First-principles data

* Ca2ScAgS4 (space group P2/m), uniaxial strain ε = -1.2% along [100]: HSE06 atomic volume 21.0 Å³ per atom
* LuPt2Al2 (space group P4/nmm), uniaxial strain ε = +2% along [110]: PET-OMat-S (machine-learned potential) atomic volume 18.2 Å³ per atom
* 1T-manganese ditelluride: LDA atomic volume 22.3 Å³ per atom; vs observed: MnTe2 (Pa-3): volume 27.89 Å³/atom (diffraction)
* ScSiO (space group R-3m): r2SCAN atomic volume 14.7 Å³ per atom
* Ti7W6O30 (space group P3): BLYP atomic volume 13.1 Å³ per atom
* wurtzite ZnS (space group P63mc): PET-OMat-S+D3(BJ) (machine-learned potential) atomic volume 19.5 Å³ per atom; vs observed: volume 19.81 Å³/atom (diffraction)
* InGeS3 (space group C2/m), under 1 GPa: r2SCAN+D3(BJ) atomic volume 21.9 Å³ per atom
* CdHg2S3 (space group Cc): Stillinger-Weber (force field) atomic volume 25.0 Å³ per atom
* AgAuIn2Te4 (space group I-42m): PET-OMat-S+D3(BJ) (machine-learned potential) atomic volume 33.2 Å³ per atom
* Sn4ZnSe5 (space group I4): r2SCAN atomic volume 26.7 Å³ per atom
* BaAu (space group Pnma): LDA atomic volume 30.7 Å³ per atom; vs observed: volume 32.83 Å³/atom (diffraction)
* Ca5Bi2O2 (space group P4/mmm), +2.4% biaxial strain in the (001) plane: PBEsol atomic volume 24.4 Å³ per atom
* In3Al3P2As4 (space group P3m1), -0.75% biaxial strain in the (0001) plane: SevenNet-l3i5 (machine-learned potential) atomic volume 25.2 Å³ per atom
* Mg3WPt12 (space group P4/mmm): PBEsol atomic volume 14.9 Å³ per atom
* Zr2TiS4Se2 (space group P3m1), uniaxial strain ε = +3% along [11-20]: r2SCAN+D3(BJ) atomic volume 22.8 Å³ per atom
* InGaSb2 (space group Cmmm): PBEsol atomic volume 24.3 Å³ per atom
* Na2BaNb2O7 (space group I4/mmm): MACE-MPA-0 (machine-learned potential) atomic volume 14.0 Å³ per atom
* BaY2Se3 (space group P-3m1), P3m1 ordering, 17% unlike pairs: SevenNet-0 (machine-learned potential) atomic volume 28.3 Å³ per atom
* V7W5 (space group Cmmm): r2SCAN atomic volume 14.4 Å³ per atom
* CSi3 (space group P-4m2): GFN1-xTB (tight binding) atomic volume 16.0 Å³ per atom
* Cu2InGaTe4 (space group Amm2): PBEsol atomic volume 28.2 Å³ per atom
* GeSeTe (space group P3m1): optB88-vdW atomic volume 26.0 Å³ per atom
* SrAu2Se2 (space group C2/c): PBEsol atomic volume 24.6 Å³ per atom
* Ti5Cu3 (space group P4/mmm): r2SCAN atomic volume 15.0 Å³ per atom
* Ca2Al2SiGeO8F2 (space group C2): HSE06 atomic volume 11.1 Å³ per atom
* Ba2HgAs2 (space group Cmc21), (001) in-plane biaxial strain of -2.4%: r2SCAN atomic volume 32.2 Å³ per atom
* paraelectric PbBi2Ta2O9: SCAN atomic volume 13.4 Å³ per atom
* NbWS4 (space group R3m): GFN1-xTB (tight binding) (remark: doubtful: it relaxed to a cell whose proportions differ from the given one's by over 8%) atomic volume 16.6 Å³ per atom
* AgCu4CoSn2 (space group Pmm2), +1% biaxial strain in the (010) plane: r2SCAN atomic volume 14.9 Å³ per atom
* WAg2Ni2 (space group C2/m): PBEsol atomic volume 13.9 Å³ per atom
* BaCuMnS3 (space group P21/m): PBEsol atomic volume 19.9 Å³ per atom
* ScPtCuAl (space group F-43m): PET-OMat-S (machine-learned potential) atomic volume 15.7 Å³ per atom